DFT results

r2SCAN predicts that Rb4Ta3SbO12 in Pm (remark: without LO-TO splitting) has a top zone-centre optical mode of 875 cm⁻¹.

r2SCAN gives Be3 O24 Si9 Y2 in P6/m, No. 175 (remark: without LO-TO splitting) a top zone-centre optical mode of 1235 cm⁻¹.

r2SCAN+rVV10 predicts that niobium dioxychloride in P2_1/m, No. 11 (remark: without LO-TO splitting) has a top zone-centre optical mode of 732 cm⁻¹.

r2SCAN predicts that lanthanum(III) tungstate in C2/c, No. 15 (remark: without LO-TO splitting) has a top zone-centre optical mode of 960 cm⁻¹. As measured, La2W3O12 (C2/c) has a highest zone-centre phonon of 950 cm⁻¹ (alpha, modulated scheelite-type, powder, 300 K, Raman scattering).

r2SCAN+rVV10 gives Be6 F30 Ge1 K8 Li6 in P3, No. 143 (remark: without LO-TO splitting) a top zone-centre optical mode of 895 cm⁻¹.

r2SCAN predicts that Ba2 O1 Te1 in P4/nmm, No. 129 (remark: without LO-TO splitting) has a top zone-centre optical mode of 373 cm⁻¹.

r2SCAN gives double perovskite Ba2ScTaO6 in Fm-3m, No. 225 (remark: without LO-TO splitting) a top zone-centre optical mode of 812 cm⁻¹.

r2SCAN+rVV10 predicts that Ag1 Sc1 Se2 in P-3m1, No. 164 (remark: without LO-TO splitting) has a top zone-centre optical mode of 270 cm⁻¹.

r2SCAN gives Ni1 P4 Si3 in I-42m, No. 121 (remark: without LO-TO splitting) a top zone-centre optical mode of 507 cm⁻¹.

r2SCAN gives ordered Zr0.75Ti0.25O2 in Fmm2, No. 42 (remark: without LO-TO splitting) a top zone-centre optical mode of 749 cm⁻¹.

r2SCAN predicts that molybdenum dioxydifluoride in Cc, No. 9 (remark: without LO-TO splitting) has a top zone-centre optical mode of 1034 cm⁻¹.

HSE06 gives wurtzite boron monophosphide (remark: without LO-TO splitting) a top zone-centre optical mode of 839 cm⁻¹. In experiments on BP (zinc blende, F-43m), the highest zone-centre phonon is 794 cm⁻¹ (300 K, Raman scattering).

r2SCAN gives orthorhombic lead difluoride (remark: without LO-TO splitting) a top zone-centre optical mode of 357 cm⁻¹. As measured, PbF2 (Fm-3m) has a highest zone-centre phonon of 257 cm⁻¹ (300 K, Raman scattering).

r2SCAN predicts that ordered Na0.5Li0.5Cl in P4/mmm, No. 123 (remark: without LO-TO splitting) has a top zone-centre optical mode of 246 cm⁻¹.

r2SCAN+rVV10 predicts that 3R-ZrCl2 in R3m (remark: without LO-TO splitting) has a top zone-centre optical mode of 343 cm⁻¹.

r2SCAN predicts that cubic sodium tetraselenoantimonate (remark: without LO-TO splitting) has a top zone-centre optical mode of 254 cm⁻¹.